DFT results

Q: What does r2SCAN give for Pb4V2O4(Se2O5)(SeO3)4 (Fdd2, #43)?
A: The formation energy is -1.4 eV/atom.

Task: estimate the optB88-vdW result for caesium iodate (CsIO3) (R3m, #160).
Answer: formation energy -1.1 eV/atom
In experiments on CsIO3 (phase not stated), the formation enthalpy is -526.3 kJ/mol (298 K).

Q: What does HSE06 give for aeschynite-type calcium metatantalate?
A: The lattice constant a is 11.098 Å, the lattice constant b is 7.507 Å and the lattice constant c is 5.379 Å.
In experiments on it, a = 11.068, b = 7.505, c = 5.378 Å (diffraction, on the paper's own axes).

Q: What does rev-vdW-DF2 give for dicesium carbonate (Cs2CO3) (P2_1/c, #14)?
A: The formation energy is -1.9 eV/atom.
Experimentally, it has a formation enthalpy of -271.88 kcal/mol (298 K).

Task: estimate the r²SCAN+D4 result for caesium tin iodide (CsSnI3) (Pnma, #62) (remark: it relaxed far from the starting structure).
Answer: formation energy -1.1 eV/atom

Task: estimate the r²SCAN+rVV10 result for AsSeI (P2_1/c, #14).
Answer: volume 30 Å³/atom
As measured, it has a volume of 30.09 Å³/atom (diffraction).

Task: estimate the HSE06 result for perovskite terbium manganite (using r2SCAN+D4 cell and atomic positions) (remark: on the structure from r²SCAN+D4).
Answer: electronic permittivity 4.93
When it is measured, the electronic permittivity is 5.07 (orthorhombic distorted perovskite, single crystal, along a, infrared reflectivity).

Task: estimate the B3LYP result for rock-salt sodium bromide (Fm-3m, #225).
Answer: isotropic shear modulus 11.4 GPa, isotropic Young's modulus 28.6 GPa, isotropic Poisson's ratio 0.253, elastic constant C11 36.4 GPa, elastic constant C12 10.7 GPa and elastic constant C13 10.7 GPa
As measured, it has a shear modulus of 11.6 GPa, a Young's modulus of 29 GPa, a Poisson's ratio of 0.26 (cubic, 293 K, polycrystal average from single-crystal data), a C11 of 39.7 GPa (300 K) and a C12 of 9.7 GPa (rock-salt, single crystal, 293 K).